{"compound": "tetragonal NbNi9Ga2", "space_group": "P4/mmm, tetragonal", "system": "+1% biaxial strain in the (001) plane", "method": "DFT (PBEsol)", "lattice parameter a [Å]": 3.612, "c-axis length [Å]": 10.44, "crystallographic density Dx [g/cm3]": 9.277, "⟨dNN⟩ [Å]": 2.494, "smallest first-neighbour distance of niobium [Å]": 2.537, "maximum first-shell bond length around niobium [Å]": 2.554}
{"compound": "kesterite-type Cu2ZnGeTe4", "system": "-0.8% biaxial strain in the (001) plane", "method": "r2SCAN meta-GGA", "lattice parameter a [Å]": 5.974, "c-axis length [Å]": 12.10, "crystallographic density Dx [g/cm3]": 5.966, "⟨dNN⟩ [Å]": 2.574, "smallest first-neighbour distance of zinc [Å]": 2.632, "maximum first-shell bond length around zinc [Å]": 2.632, "lab value": "unstrained Cu2ZnGeTe4 (stannite, I-42m): density = 6.067 g/cm³ (300 K, X-ray)"}
{"compound": "tetragonal Sr2FePtO6", "space_group": "P4/mmm, tetragonal", "method": "DFT (PBE)", "lattice parameter a [Å]": 3.978, "c-axis length [Å]": 7.842, "crystallographic density Dx [g/cm3]": 6.987, "⟨dNN⟩ [Å]": 2.111}
{"compound": "orthorhombic Lu3Ni2Ge2", "space_group": "Pbcm, orthorhombic", "method": "DFT (PBE)", "lattice parameter a [Å]": 5.484, "b-axis lattice constant [Å]": 7.610, "c-axis length [Å]": 12.43}
{"compound": "trigonal NbMoN2", "space_group": "P-3m1, trigonal", "method": "DFT (PBE)", "lattice parameter a [Å]": 2.896, "c-axis length [Å]": 5.767, "crystallographic density Dx [g/cm3]": 8.599, "⟨dNN⟩ [Å]": 2.199, "smallest first-neighbour distance of niobium [Å]": 2.225, "maximum first-shell bond length around niobium [Å]": 2.225}
{"compound": "WMo2S4Se2", "space_group": "Cm", "method": "PBE+D3(BJ)", "lattice parameter a [Å]": 12.42, "b-axis lattice constant [Å]": 3.198, "c-axis length [Å]": 9.618, "crystallographic density Dx [g/cm3]": 6.746, "⟨dNN⟩ [Å]": 2.426, "angle between the a and c axes of the conventional cell [degrees]": 121.5}
{"compound": "CuS", "space_group": "F-43m", "method": "DFT (PBEsol)", "lattice parameter a [Å]": 5.129, "crystallographic density Dx [g/cm3]": 4.707, "⟨dNN⟩ [Å]": 2.221, "lab value": "CuS (hexagonal, P63/mmc): density = 4.6 g/cm³ (298 K); CuS (zincblende, F-43m): a = 5.387 Å (film, electron diffraction)"}
{"compound": "monoclinic Mo2S3Se", "space_group": "Cm, monoclinic", "method": "PBE+D3(BJ)", "lattice parameter a [Å]": 12.29, "b-axis lattice constant [Å]": 3.184, "c-axis length [Å]": 5.509, "crystallographic density Dx [g/cm3]": 5.718, "⟨dNN⟩ [Å]": 2.418, "angle between the a and c axes of the conventional cell [degrees]": 98.46}
{"compound": "ThPt2Si2", "space_group": "P4/nmm", "system": "-3% biaxial strain in the (001) plane", "method": "r2SCAN meta-GGA", "lattice parameter a [Å]": 4.148, "c-axis length [Å]": 10.19, "crystallographic density Dx [g/cm3]": 12.86, "⟨dNN⟩ [Å]": 2.592, "smallest first-neighbour distance of thorium [Å]": 3.156, "maximum first-shell bond length around thorium [Å]": 3.896, "lab value": "unstrained ThPt2Si2 (P4/nmm): a = 4.255, c = 9.784 Å (diffraction)"}
{"compound": "K2GeF6", "space_group": "P-3m1", "system": "+0.5% uniaxial strain along [0001]", "method": "DFT (PBEsol)", "lattice parameter a [Å]": 5.624, "c-axis length [Å]": 4.666, "crystallographic density Dx [g/cm3]": 3.440, "⟨dNN⟩ [Å]": 2.046, "smallest first-neighbour distance of fluorine [Å]": 1.820, "maximum first-shell bond length around fluorine [Å]": 1.820, "lab value": "unstrained K2GeF6 (P-3m1): a = 5.62, c = 4.65 Å (X-ray diffraction), density = 3.32 g/cm³"}
{"compound": "orthorhombic CdZnSSe", "space_group": "Pmm2, orthorhombic", "method": "DFT (PBE)", "lattice parameter a [Å]": 4.075, "b-axis lattice constant [Å]": 4.123, "c-axis length [Å]": 5.886, "crystallographic density Dx [g/cm3]": 4.850, "⟨dNN⟩ [Å]": 2.463, "smallest first-neighbour distance of selenium [Å]": 2.487}
{"compound": "hexagonal ScTlS2", "space_group": "P6_3/mmc, hexagonal", "method": "r2SCAN meta-GGA", "lattice parameter a [Å]": 3.789, "c-axis length [Å]": 14.96, "crystallographic density Dx [g/cm3]": 5.596, "⟨dNN⟩ [Å]": 2.753, "lab value": "a = 3.761, c = 14.942 Å (powder)"}
{"compound": "WNbS4", "space_group": "P-6m2", "method": "PBE+D3(BJ)", "lattice parameter a [Å]": 3.225, "c-axis length [Å]": 11.99, "crystallographic density Dx [g/cm3]": 6.229, "⟨dNN⟩ [Å]": 2.435, "smallest first-neighbour distance of niobium [Å]": 2.449, "maximum first-shell bond length around niobium [Å]": 2.449}
{"compound": "trigonal In2GaP2As", "space_group": "P-3m1, trigonal", "method": "DFT-LDA", "lattice parameter a [Å]": 3.782, "c-axis length [Å]": 9.361, "crystallographic density Dx [g/cm3]": 6.245, "⟨dNN⟩ [Å]": 2.650}
{"compound": "orthorhombic Fe2Ru3Ni3", "space_group": "Pmmm, orthorhombic", "system": "+2.4% uniaxial strain along [010]", "method": "DFT (PBEsol)", "lattice parameter a [Å]": 3.517, "b-axis lattice constant [Å]": 3.702, "c-axis length [Å]": 7.265, "crystallographic density Dx [g/cm3]": 10.38, "⟨dNN⟩ [Å]": 2.520, "smallest first-neighbour distance of nickel [Å]": 2.510}
{"compound": "β-silicon nitride", "method": "DFT (PBE)", "lattice parameter a [Å]": 7.665, "c-axis length [Å]": 2.927, "crystallographic density Dx [g/cm3]": 3.128, "⟨dNN⟩ [Å]": 1.745, "minimum Si–neighbor distance d_min [Å]": 1.743, "lab value": "a = 7.608, c = 2.911 Å (β), density = 3170 kg/m³, or 3.17 g/cm³ (β)"}
{"compound": "trigonal In2AlN3", "space_group": "P3m1, trigonal", "system": "-2% biaxial strain in the (0001) plane", "method": "DFT (PBE)", "lattice parameter a [Å]": 3.348, "c-axis length [Å]": 17.01, "crystallographic density Dx [g/cm3]": 6.007, "⟨dNN⟩ [Å]": 2.019, "smallest first-neighbour distance of aluminum [Å]": 1.878, "maximum first-shell bond length around aluminum [Å]": 2.011}
{"compound": "VNbO4", "space_group": "Pmmm", "system": "+1% biaxial strain in the (001) plane", "method": "DFT (PBE)", "lattice parameter a [Å]": 3.006, "b-axis lattice constant [Å]": 6.757, "c-axis length [Å]": 6.698, "crystallographic density Dx [g/cm3]": 5.074, "⟨dNN⟩ [Å]": 2.001, "smallest first-neighbour distance of oxygen [Å]": 1.989}
{"compound": "CuAl7", "space_group": "Pmmm", "method": "DFT (PBEsol)", "lattice parameter a [Å]": 2.816, "b-axis lattice constant [Å]": 3.891, "c-axis length [Å]": 11.30, "crystallographic density Dx [g/cm3]": 3.386, "⟨dNN⟩ [Å]": 2.737}
{"compound": "trigonal zirconium ditelluride (ZrTe2)", "space_group": "P-3m1, trigonal", "system": "+3% biaxial strain in the (0001) plane", "method": "PBE+D3(BJ)", "lattice parameter a [Å]": 3.993, "c-axis length [Å]": 6.448, "crystallographic density Dx [g/cm3]": 6.460, "⟨dNN⟩ [Å]": 2.906, "smallest first-neighbour distance of zirconium [Å]": 2.906, "maximum first-shell bond length around zirconium [Å]": 2.906, "lab value": "unstrained ZrTe2 (P-3m1): density = 6.38 g/cm³; unstrained ZrTe2 (octahedral, P-3m1): a = 3.95, c = 6.63 Å (metal-rich sample)"}
{"compound": "rhombohedral BiRuO3", "space_group": "R3c, rhombohedral", "system": "at 5 GPa", "method": "DFT (PBEsol)", "lattice parameter a [Å]": 5.700, "c-axis length [Å]": 12.24, "crystallographic density Dx [g/cm3]": 10.36, "⟨dNN⟩ [Å]": 2.082, "average of the 6 shortest interatomic distances from the Ru site [Å]": 2.029}
{"compound": "orthorhombic Mo3ReS8", "space_group": "Pmm2, orthorhombic", "system": "+3% uniaxial strain along [100]", "method": "PBE+D3(BJ)", "lattice parameter a [Å]": 3.226, "b-axis lattice constant [Å]": 11.96, "c-axis length [Å]": 5.413, "crystallographic density Dx [g/cm3]": 5.810, "⟨dNN⟩ [Å]": 2.388, "smallest first-neighbour distance of molybdenum [Å]": 2.392}
{"compound": "monoclinic HfZr2TiSi8", "space_group": "Cm, monoclinic", "method": "r2SCAN meta-GGA", "lattice parameter a [Å]": 14.48, "b-axis lattice constant [Å]": 3.642, "c-axis length [Å]": 7.278, "crystallographic density Dx [g/cm3]": 5.483, "⟨dNN⟩ [Å]": 2.537, "angle between the a and c axes of the conventional cell [degrees]": 90.02}
{"compound": "rhombohedral YSc2InN4", "space_group": "R-3m, rhombohedral", "system": "-3.6% uniaxial strain along [0001]", "method": "DFT (PBEsol)", "lattice parameter a [Å]": 3.306, "c-axis length [Å]": 30.57, "crystallographic density Dx [g/cm3]": 6.020, "⟨dNN⟩ [Å]": 2.271, "smallest first-neighbour distance of yttrium [Å]": 2.357, "maximum first-shell bond length around yttrium [Å]": 2.357}
{"compound": "monoclinic Be2NiCdAl2", "space_group": "Pm, monoclinic", "system": "at 12 GPa", "method": "DFT (PBE)", "lattice parameter a [Å]": 5.356, "b-axis lattice constant [Å]": 4.963, "c-axis length [Å]": 5.983, "crystallographic density Dx [g/cm3]": 5.235, "⟨dNN⟩ [Å]": 2.257, "average of the 9 shortest interatomic distances from the Cd site [Å]": 2.657}
{"compound": "orthorhombic FeCo9", "space_group": "Amm2, orthorhombic", "system": "at 1.5 GPa", "method": "DFT (PBE)", "lattice parameter a [Å]": 4.051, "b-axis lattice constant [Å]": 2.492, "c-axis length [Å]": 21.55, "crystallographic density Dx [g/cm3]": 8.951, "⟨dNN⟩ [Å]": 2.476, "smallest first-neighbour distance of iron [Å]": 2.489}
{"compound": "monoclinic WTi3Si4", "space_group": "Pm, monoclinic", "method": "DFT (PBE)", "lattice parameter a [Å]": 4.960, "b-axis lattice constant [Å]": 3.683, "c-axis length [Å]": 6.416, "crystallographic density Dx [g/cm3]": 6.231, "⟨dNN⟩ [Å]": 2.475, "angle between the a and c axes of the conventional cell [degrees]": 90.64}
{"compound": "Cu2SbBr", "space_group": "P3m1", "system": "at 1 GPa", "method": "PBE+D3(BJ)", "lattice parameter a [Å]": 3.971, "c-axis length [Å]": 19.95, "crystallographic density Dx [g/cm3]": 6.011, "⟨dNN⟩ [Å]": 2.449, "smallest first-neighbour distance of copper [Å]": 2.372, "maximum first-shell bond length around copper [Å]": 2.996}
{"compound": "chalcopyrite silver gallium selenide", "system": "-3.6% biaxial strain in the (001) plane", "method": "DFT (PBEsol)", "lattice parameter a [Å]": 5.703, "c-axis length [Å]": 11.68, "crystallographic density Dx [g/cm3]": 5.868, "⟨dNN⟩ [Å]": 2.454, "smallest first-neighbour distance of gallium [Å]": 2.417, "maximum first-shell bond length around gallium [Å]": 2.417, "lab value": "unstrained AgGaSe2 (chalcopyrite, I-42d): a = 5.98 Å (300 K), density = 5.84 g/cm³ (X-ray)"}
{"compound": "rhombohedral nickel oxide (NiO)", "space_group": "R-3m, rhombohedral", "system": "-1.5% biaxial strain in the (0001) plane", "method": "DFT (PBE)", "lattice parameter a [Å]": 2.928, "c-axis length [Å]": 7.348, "crystallographic density Dx [g/cm3]": 6.822, "⟨dNN⟩ [Å]": 2.087, "smallest first-neighbour distance of oxygen [Å]": 2.087, "maximum first-shell bond length around oxygen [Å]": 2.087, "lab value": "unstrained NiO (NaCl type, rhombohedrally distorted, R-3m): a = 4.18 Å; unstrained NiO (trigonal, R-3m): density = 6.79 g/cm³ (296 K, X-ray density)"}
{"compound": "cubic Laves phase EuPd2", "method": "DFT (PBEsol)", "lattice parameter a [Å]": 7.664, "crystallographic density Dx [g/cm3]": 10.77, "⟨dNN⟩ [Å]": 2.866, "lab value": "a = 7.763 Å"}
{"compound": "orthorhombic Sr2Cu2SiGe", "space_group": "Pmm2, orthorhombic", "system": "-2% biaxial strain in the (001) plane", "method": "DFT (PBEsol)", "lattice parameter a [Å]": 4.028, "b-axis lattice constant [Å]": 4.515, "c-axis length [Å]": 7.257, "crystallographic density Dx [g/cm3]": 5.071, "⟨dNN⟩ [Å]": 2.650, "smallest first-neighbour distance of strontium [Å]": 3.231}